{"formula": "orthorhombic W2MoSi6", "sg": "No. 69", "case": "V_{Si}^{0} (next to 3 Mo, 5 Si and 2 W), 27-atom cell", "xc": "WC", "electronic DOS in a window of about ±0.4 eV centered on the Fermi energy [states/eV per atom]": 0.346}
{"formula": "Sc2BiAlO6", "sg": "R3", "xc": "SevenNet-0 (machine-learned potential)", "K0 [GPa]": 152}
{"formula": "BaGeF6", "sg": "R-3m", "xc": "HSE06@PBE", "calculated direct band gap [eV]": 7.894}
{"formula": "cubic BaSnO3", "sg": "Pm-3m", "case": "neutral O vacancy, 40-atom cell", "xc": "HSE06@PBE", "calculated max. energy gap near EF [eV]": 1.075, "calculated E_LUMO − E_HOMO [eV]": 0.524, "lab value": "undoped BaSnO3 (cubic perovskite, Pm-3m): band gap 2.95 eV (single crystal, optical transmission)"}